Simulation summary

Calculations on m-Li₂O₃Zr with r2SCANh yield a calculated minimum direct band gap of 5.39 eV. When it is measured, the smallest direct gap is 5.5 eV (powder, UV-vis diffuse reflectance). Calculations on CeNiC2 [Amm2] with RPBE yield a cell volume per atom of 13 Å3/atom. Calculations on BaO₉Ti₄ [Pmmn] with DFT (LDA) (remark: of the electrons alone, at long wavelengths) yield an optical index n of 2.41 and a birefringence δ of 0.0883. Experiment gives BaO9Ti4 (Pmmn) a refractive index of 2.38 (orthorhombic, at 589 nm, least principal value). With r2SCAN with spin-orbit coupling, we obtain for AgIO₃ [Pca2₁] (on the r2SCAN+rVV10 structure) a calculated band gap of 2.7 eV. Experiment gives it a band gap of 3.4 eV (approximate value). Calculations on scheelite-type INaO₄ [I4₁/a] with B3LYP yield an ε(0) of 9. Experiment gives it a static permittivity of 6.3 (scheelite structure, polycrystal, 298 K). Calculations on huntite-type Al₃B₄O₁₂Y with LAK yield a ΔEf of -3.1 eV per atom. Calculations on xenotime O₄PTb with BLYP yield a cell volume per atom of 13 Å3/atom. As measured, it has a volume of 12.19 Å³/atom (diffraction). Calculations on calcite-type CNiO₃ with DFT (PBEsol) yield a m_spin(Ni) of 1.51 μB. When CNiO3 (R-3c) is measured, the ordered moment is 1.9 μB (for Ni, at 4.5 K, by neutron diffraction, on a powder).